We ran PBEsol on Ga₂InSbAs₂ in P3m1 and found that its volume per atom is 26.5 Å³/atom.
We ran PET-OMat-S+D3(BJ) (machine-learned potential) on YInGeSiO₇ in P1 (-1% (001) biaxial strain) and found that its volume per atom is 13.0 Å³/atom.
When NiFe in R3̄m (-2% [112̄0] uniaxial strain) is calculated with PBEsol, the volume per atom is 10.7 Å³/atom. In experiments on unstrained NiFe (P4/mmm), the volume is 11.49 Å³/atom (diffraction).
We ran rev-vdW-DF2 on Ge₃Si₅C₅Sn₃ in P3m1 and found that its volume per atom is 16.4 Å³/atom.